Computed values

We ran DFT-PBEsol on hcp Co (+2% biaxial strain in the (0001) plane, other dimensions held) and found that its total magnetic moment per atom is 1.60 μ_B/atom. In the lab, unstrained Co (P63/mmc) shows a saturation moment per atom of 1.72 μB (single crystal, Magnetization curves down to 2.4 K).
When W3MoS4Se4 (space group Pm) (-0.75% uniaxial strain along [010]) is calculated with DFT-PBE, the harmonic average of the effective mass of holes over crystal directions is 0.794 m_0.
When GeZrO4 (space group P4/nbm) is calculated with MACE-MPA-0 (machine-learned potential), the minimum optical phonon frequency ω_min at the Γ point (imaginary modes negative) is 140.8 cm^-1.
We ran r²SCAN+D3(BJ) on Se (space group Pmma) (-3% biaxial strain in the (001) plane) and found that its mean atomic volume is 23.0 A^3/atom. Experimentally, unstrained Se (P21/c) has a volume of 30.28 Å³/atom (diffraction).